[HSEsol] rock-salt-derived Mg2NbN3 (C2/m, no. 12): calculated minimum direct band gap = 2.20 eV, ρ = 5.00 g/cm³, signed distance to the hull of all other phases (positive above) = -122 meV/atom
[PBEsol, for the best-conducting or the mean polarisation] Sr4PtCu3 (Pmm2, no. 25), wavelength: 633, thickness: 10: lowest plasmon energy (best-conducting or mean polarization) = 6.57 eV
[r2SCAN+DMFT at 600 K with a fixed double counting] CsCr2Se4 (P2/m) (remark: sensitive to the assumed scattering): DMFT-calculated S²/ρ in the PM phase at 600 K = 2.7 μW/(cm K²)
[r²SCAN] Ti4AgIn (Cmmm): net magnetic moment μ = 0.00 μB/atom
[r²SCAN] Mn3Fe3Ga2 (Pmmm, no. 47): shear elastic modulus = 64 GPa, elastic modulus (E) = 162 GPa
[Boltzmann equation in the hybrid HSE06] SrSi6N8 (Imm2, no. 44): coherence fraction κ_C/κ_L at 300 K (HSE06, BTE) = 2.53 %, phonon ⟨Γ/ω⟩ at 300 K (HSE06, BTE) = 0.97 %, direction-averaged lattice thermal conductivity κ_lat at 300 K from the HSE06 phonon BTE = 14.30 W/(m·K), orientation-averaged phonon thermal conductivity at 300 K for a crystallite size of 20 nm, calculated with the HSE06 hybrid functional = 6.5 W/(m·K)
[r²SCAN] orthorhombic tin(II) tungstate: mean atomic volume = 13.8 Å³/atom [experiment: volume 13.65 Å³/atom (diffraction)]
[r2SCAN+rVV10] MgTi2O4 (Cmcm, no. 63): heat of formation = -3.13 eV atom⁻¹
[r2SCAN+rVV10] Na2CdSnS4 (301) (I-4, no. 82): surface energy σ = 0.51 J/m^2
[r²SCAN] Y4TiN4 (I4/m, no. 87) (remark: the magnetic order is undecided): largest atomic magnetic moment = 0.28 Bohr magnetons, μ_0M = 0.00 T, abs((N_↑ − N_↓)/(N_↑ + N_↓)) at E_F = 0.00 %, FM stabilisation energy against the most favourable competing order = -2 meV per magnetic atom
[AMSET without the carriers' screening of phonons (r2SCAN's bands fitted to HSE06's, with spin-orbit coupling)] AlSiCN (Pmn21), temperature: 600, bands: hse06, carriers: holes, doping: 19: Seebeck coefficient calculated with AMSET at 600 K and a hole concentration of 10¹⁹ cm⁻³ = 354 uV/K, maximum p-type power factor at 600 K from AMSET = 7.0 μW/(cm K²), peak thermoelectric power factor (PF) for holes along the most favorable axis calculated with AMSET at 600 K = 14.6 μW/(cm K²), thermoelectric power factor (PF) anisotropy ratio, best/worst axis, with hole doping optimized for the best axis (AMSET, T = 600 K) = 47.9, p-type zT_max at 600 K for an assumed κ_lat = 0.36
[r²SCAN] KScGe2O6 (C2/c, no. 15): shear elastic modulus = 55 GPa, elastic modulus (E) = 140 GPa
[r²SCAN] InAlTe3 (110) (Cc, no. 9) (remark: may be polar): surface energy σ = 0.42 J/m^2
[phonons at Γ and the response to a field (r2SCAN)] MgNb2O6 (Pbcn): static relative permittivity supplied to AMSET = 21.7, effective polar phonon energy = 78 meV
[r²SCAN] Pb5ZrTi4O15 (PZT 20/80) (Cmm2, no. 35): electronic contribution to the dielectric constant from r2SCAN = 6.13
[strained cells' stresses (r2SCAN)] Cu2CdSiTe2Se2 (Fmm2, no. 42): P-wave modulus (AMSET input) = 91 GPa